{"compound": "CaBi(PO4)Cl2", "space_group": "P-1", "method": "DFT-r2SCAN", "atomic volume [Å3/atom]": 18.9}
{"compound": "MgTiO₂", "space_group": "No. 166", "method": "DFT-r2SCAN", "atomic volume [Å3/atom]": 9.5}
{"compound": "Mg₁₃Sn₃B₇", "space_group": "No. 147", "method": "DFT-r2SCAN", "atomic volume [Å3/atom]": 17.0}
{"compound": "K₂MnTe₂", "space_group": "No. 72", "method": "r2SCAN+rVV10", "atomic volume [Å3/atom]": 35.5, "lab value": "volume = 36.25 Å³/atom (diffraction)"}
{"compound": "GeAs", "space_group": "I4mm", "system": "no spin", "method": "r2SCAN+rVV10", "atomic volume [Å3/atom]": 20.1}
{"compound": "Cu₃HfO₅", "space_group": "No. 1", "method": "DFT-r2SCAN", "atomic volume [Å3/atom]": 11.1}
{"compound": "YMnCo₄", "space_group": "No. 216", "method": "DFT-r2SCAN", "atomic volume [Å3/atom]": 14.0}
{"compound": "V₂WO₇", "space_group": "No. 44", "method": "r2SCAN+U+rVV10", "atomic volume [Å3/atom]": 12.3}
{"compound": "YTa₃V₂Fe₁₂", "space_group": "No. 119", "method": "DFT-r2SCAN", "atomic volume [Å3/atom]": 13.7}
{"compound": "VPO5", "space_group": "P21/m", "method": "DFT-r2SCAN", "atomic volume [Å3/atom]": 12.0, "lab value": "VPO5 (Pnma): volume = 11.87 Å³/atom (diffraction)"}
{"compound": "LiAlH₄", "space_group": "No. 14", "method": "r2SCANh", "atomic volume [Å3/atom]": 8.4}
{"compound": "Ba₂Rh₅B₄", "space_group": "No. 69", "method": "DFT-r2SCAN", "atomic volume [Å3/atom]": 15.1}
{"compound": "Mg₃Ta₂N₄", "space_group": "No. 8", "method": "DFT-r2SCAN", "atomic volume [Å3/atom]": 11.5}
{"compound": "Y2ZrGeSe6", "space_group": "C2/m", "method": "r2SCAN+rVV10", "atomic volume [Å3/atom]": 26.4}
{"compound": "Ba₂La₂NiAs₄", "space_group": "No. 11", "method": "DFT-r2SCAN", "atomic volume [Å3/atom]": 30.1}
{"compound": "CoPd2ZrO6", "space_group": "Cmmm", "method": "r2SCAN+U", "atomic volume [Å3/atom]": 11.6}
{"compound": "InNbO3", "space_group": "P21/c", "method": "DFT-r2SCAN", "atomic volume [Å3/atom]": 14.8}
{"compound": "Mo5NiP2", "space_group": "P-4", "method": "r2SCAN+rVV10", "atomic volume [Å3/atom]": 13.8}
{"compound": "triclinic RbNbO₃", "method": "DFT-r2SCAN", "atomic volume [Å3/atom]": 17.5, "lab value": "volume = 17.24 Å³/atom (diffraction)"}
{"compound": "Rb₆Cu₄Pd₅S₁₂", "space_group": "No. 12", "method": "r2SCAN+rVV10", "atomic volume [Å3/atom]": 23.8}
{"compound": "W2O5I2", "space_group": "C2/c", "method": "r2SCANh", "atomic volume [Å3/atom]": 20.4}
{"compound": "LiBa₄GaSb₄", "space_group": "No. 50", "method": "r2SCAN+rVV10", "atomic volume [Å3/atom]": 36.0}
{"compound": "Ti₄Mn₆AlGe", "space_group": "No. 38", "method": "DFT-r2SCAN", "atomic volume [Å3/atom]": 14.6}
{"compound": "Fe₃Ni₃Sb₄", "space_group": "No. 123", "method": "r2SCAN+rVV10", "atomic volume [Å3/atom]": 16.7}